Formula	Symmetry	System	Functional	Remark	Result	experimental value
phenacite-type Ge3N4	-	-	PBEsol	-	atomic volume 12.4 Å3/atom	-
C	Fd-3m	Si substituting for C, 1 in 54	PET-OMat-S+D3(BJ) (machine-learned potential)	-	ΔE_sub 4.19 eV	-
SnGe	#44	(010) face, 14.4 Å slab, dangling bonds saturated with H	PBEsol	doubtful	work function Φ 4.43 eV	-
In2Ag5AuO4	Pm	-	PW91	-	computed electronic band gap 0.00 eV	-
Ru2Co7Rh3	#150	-	SevenNet-0 (machine-learned potential)	-	incompressibility 240 GPa	-
Si3CO8	#5	neutral point defect V(O) (site 1 of 4), 24-atom cell, μi = μi(pure element)	PBEsol	-	formation enthalpy 5.02 eV	-
NiRuGe2	#4	-	PBEsol	-	formation energy from the elements -0.33 eV atom⁻¹	-
hexagonal LaCl3	P63/m	neutral H interstitial, 24-atom cell, La-rich	PBE	-	formation enthalpy 2.99 eV	-
AgCu3O2	R-3m	(0001) surface, 12.3 Å film	PBE	-	electron affinity χ 4.46 eV	-
ZrSiO4	#119	(100) face, thickness t = 5.6 Å	PBEsol	-	mean NN distance 1.765 Å; distance between the top and bottom atomic planes of the slab 4.713 Å; separation of the closest pair of atoms 1.625 Å	-
PtRb2C2	#164	-	r2SCAN	-	atomic volume 26.3 Å3/atom	volume = 26.08 Å³/atom (diffraction)
Sn2SbS2I3	#36	isolated sheet, 2-layer	rev-vdW-DF2	-	mean NN distance 2.766 Å; vertical height h between the lowest and highest atoms 14.08 Å; average interlayer spacing 7.332 Å	-